| Crystal | Space group | Case | Theory | Remark | Work function [eV] | experiment |
|---|---|---|---|---|---|---|
| scandium diboride | - | (11-20)-cut slab, about 8 Å thick | DFT-PBEsol | - | 3.76 | - |
| β-molybdenum disilicide | P6222 | (0001) surface plane, 6.6 Å film | DFT-PBE | - | 4.20 | MoSi2 (I4/mmm): work function = 4.5 eV (approximate mid-value of reported values) |
| NiCuIn | P3m1 | (11-20) surface plane, 8.4 Å film | DFT (LDA) | - | 4.74 | - |
| rutile molybdenum dioxide | - | (001) surface plane, 4.8 Å film | DFT-PBE | - | 3.21 | MoO2 (P21/c): work function = 5.9 eV (photoemission spectroscopy) |
| Lu2Al2GeSi | Imm2 | (100) surface, 5.9 Å film | DFT-PBE | doubtful: the cell's symmetry or starting geometry may have kept it from a lower structure | 3.85 | - |
| ordered Zr0.5Ti0.5N | R-3m | (10-10) surface plane, 3.6 Å film | DFT-PBEsol | - | 3.08 | - |
| β-cobalt aluminide | - | (110) surface plane, 14.1 Å film | DFT-PBE | - | 4.86 | - |
| AuAl | - | (100)-cut slab, about 13 Å thick | DFT-PBE | - | 4.34 | - |
| hcp Co | P63/mmc | (0001) surface, 14.1 Å film | DFT-PBE | - | 4.97 | work function = 5.1 eV (hcp, (0001) face, 300 K, photoemission) |
| Mg2PtSi | - | (10-10)-cut slab, about 7 Å thick (on the ordered crystal's own axes), with Cd for the outermost Mg | DFT-PBEsol | - | 4.26 | - |
| 3R-NbS2 | R3m | sheet, 2 layers | DFT (LDA) | - | 6.30 | - |
| Ti2VSnS4Se4 | - | 2D sheet | DFT-PBE | - | 5.58 | - |
| Ag2CuIn | I-4m2 | (100) surface, 8.1 Å film | DFT-PBEsol | - | 4.39 | - |
| TaNb2N3 | Cm | (010) surface plane, 8.8 Å film | DFT-PBEsol | - | 4.23 | - |
| FeAl | Pm-3m | (110) surface, 4.1 Å film | DFT-PBE | - | 4.38 | - |
| PtNiAl2 | I4/mmm | (100) surface plane, 10.4 Å film | DFT-PBEsol | - | 4.82 | - |
| Cu2SO | - | 2D sheet | DFT-PBEsol | - | 5.18 | - |
| lithium aluminide | - | (110)-cut slab, about 11 Å thick, with Cd for the outermost Li | DFT (LDA) | - | 4.24 | - |
| Hg2AsI | R3m | (11-20) surface plane, 8.9 Å film | AM05 | doubtful | 5.07 | - |
| AgFeAs | P4/nmm | (001) surface plane, 12.2 Å film | DFT-PBE | doubtful | 3.51 | - |
| AlCu | C2/m | (001) surface plane, 13.0 Å film | DFT-PBE | - | 4.40 | - |
| ReFe3 | P63/mmc | (0001) surface plane, 6.1 Å film | DFT-PBE | doubtful | 5.18 | - |
| CrWMo2As4I4 | - | 2D sheet | optB88-vdW | doubtful | 3.43 | - |
| CdFeBr4 | C2/m | 2D sheet, 1 layer | DFT (LDA) | - | 5.52 | - |